Computed values

With vdW-DF3-opt1, we obtain for La$_{2}$PtSi (P2$_{1}$/m) a V/N of 25 A^3/atom.
When La2GeI2 (P-3m1) is measured, the volume is 37.29 Å³/atom (diffraction). With MACE-MPA-0+D3(BJ) (machine-learned potential), we obtain for La$_{2}$GeI$_{2}$ (C2/m) a V/N of 36 A^3/atom.
With DFT-HSE06, we obtain for MgZnS$_{2}$ (Pmn2$_{1}$) a V/N of 21 A^3/atom.
With r2SCAN+D3(BJ), we obtain for Ta$_{2}$W$_{2}$O$_{11}$ (R-3m) a V/N of 15 A^3/atom.